r2SCAN predicts that an Al-on-Ga substitution (4-fold site) in ScIr2Ga7 (space group Fmmm) (1 in 21) has a density of states within about 0.4 eV of the Fermi level of 0.400 states/eV per atom.
vdW-DF gives L21 MnCo2Ge a density of states within about 0.4 eV of the Fermi level of 0.393 states/eV per atom, a spin polarisation near the Fermi level of 68.60 % and a largest spin moment on one atom of 2.951 μB. In experiments on MnCo2Ge (Fm-3m), the ordered moment is 3.25 μB (for Mn, XMCD).